Simulation summary

K$_{2}$SbNbO$_{6}$ (Pm); SevenNet-l3i5 (machine-learned potential); arithmetic mean of the Voigt and Reuss shear moduli 90.41 GPa; aggregate Young's modulus Y (VRH) 220.5 GPa; polycrystalline Poisson's ratio ν (Hill average) 0.220; isotropic aggregate V$_{P}$ 7.188 km/s; polycrystalline shear wave velocity 4.308 km/s; Debye characteristic temperature from elastic data 599.6 K
α-caesium lead iodide; PBEsol; volume per atom 49.1 Å3/atom; vs expt.: CsPbI3 (Pnma): volume = 44.51 Å³/atom (295 K, diffraction)
NaLi$_{2}$Bi$_{3}$S$_{6}$ (C2/m), (010) in-plane biaxial strain of +3%; PBE; energy relative to the unstrained structure 9.590 meV per atom; mean in-plane normal stress in the tension-positive convention 2.146 GPa
NaLiAl$_{2}$O$_{4}$ (C2/m); PBEsol; effective mass of electrons 0.44 m0
GeSSe (P3m1), uniaxial strain ∥ [11$\bar{2}$0]: +2%, transverse dimensions constant; r2SCAN+rVV10; DOS near E$_{F}$ (about ±0.2 eV) 0.156 states/eV per atom
matlockite-type BaFCl (P4/nmm), uniaxial [110] strain of +0.5%; PET-OMAD-S (machine-learned potential); energy relative to the unstrained structure 0.079 meV per atom; uniaxial stress (tension positive) 0.236 GPa
BAl3N4 (P-43m); LDA; heat of formation -1.51 eV atom⁻¹
SnTiTe$_{4}$ (P$\bar{3}$m1), pressurized to 3 GPa; LDA; DOS near E$_{F}$ (about ±0.2 eV) 0.554 states/eV per atom
B2 cobalt monoaluminide (Pm$\bar{3}$m), pressurized to 20 GPa; PBE; lattice parameter a 2.765 Å; density 6.746 g/cm³; mean nearest-neighbor separation 2.395 Å; minimum first-shell distance around Co 2.395 Å; longest Co bond length in the first coordination shell 2.395 Å; volumetric change -8.760 %; vs expt.: CoAl (β, Pm-3m) at ambient pressure: a = 2.854 Å; CoAl (B2, Pm-3m) at ambient pressure: density = 6.14 g/cm³ (from lattice parameters)
Ti$_{4}$MoN$_{3}$ (P6$_{3}$/mmc); PBEsol; heat of formation -1.47 eV atom⁻¹
Ge$_{3}$Si$_{3}$N$_{8}$ (Cc), (100) in-plane biaxial strain of +1%; PBE (remark: doubtful); harmonic mean of the directional hole effective masses 1.563 m0
Ge$_{2}$SbGaTe$_{5}$ (P3m1), uniaxial [0001] strain of -1.2%; AM05; DOS near E$_{F}$ (about ±0.2 eV) 0.256 states/eV per atom
Ga$_{2}$AlAsSb$_{2}$ (Imm2); PBEsol; lattice parameter a 4.226 Å; length of lattice vector b 12.68 Å; unit cell dimension c 5.970 Å; density 5.034 g/cm³; mean nearest-neighbor separation 2.525 Å
YTaO4 (Cmmm); r2SCAN0; calculated band gap 5.25 eV; vs expt.: YTaO4 (phase not stated): optical gap = 5.2 eV (luminescence excitation spectrum)
β-tridymite silicon dioxide (P6$_{3}$/mmc); non-SCC DFTB (tight binding); lowest Γ-point phonon frequency excluding acoustic modes (imaginary reported as negative) -104.7 1/cm
cubic strontium titanium oxide (Pm$\bar{3}$m), (001) in-plane biaxial strain of -1%; PET-OMAD-S (machine-learned potential); volume per atom 11.6 Å3/atom; vs expt.: unstrained SrTiO3 (Pm-3m): volume = 11.91 Å³/atom (diffraction)
In$_{2}$PBr (Pmn2$_{1}$); PBE+D3(BJ); longest Br bond length in the first coordination shell 2.759 Å
Ti3MoN2 (Imm2), +3% uniaxial strain along [001], other dimensions held; revTPSS; calculated band gap 0.00 eV
RbPbI$_{2}$Br (Pmmm), pressurized to 6 GPa; PBEsol; volume per atom 34.4 Å3/atom
CdZn$_{3}$Se$_{4}$ (P$\bar{4}$3m); PBEsol; bulk modulus 61 GPa
WMoO$_{6}$ (P4cc), (001) in-plane biaxial strain of -0.5%; PBEsol (remark: doubtful: the result may have an error that comes from the set-up or the analysis); effective mass of electrons 0.26 m0
GePbCSn (R3m); rev-vdW-DF2; density 7.034 g/cm³; mean nearest-neighbor separation 2.358 Å; lattice parameter a 4.057 Å; unit cell dimension c 20.39 Å; mean bond length between the Pb site and its 3 nearest neighbours 2.444 Å
W3Cr5 (Cmm2); PET-OMat-S (machine-learned potential); lowest Γ-point phonon frequency excluding acoustic modes (imaginary reported as negative) 53.87 1/cm
lanthanum orthoniobate (LaNbO$_{4}$) (P$\bar{4}$m2), lattice parameters set to YNbO$_{4}$ values; HSE06@PBE; calculated band gap 3.03 eV; vs expt.: unstrained LaNbO4 (monoclinic fergusonite, C2/c): band gap = 4.35 eV (powder, UV-vis diffuse reflectance)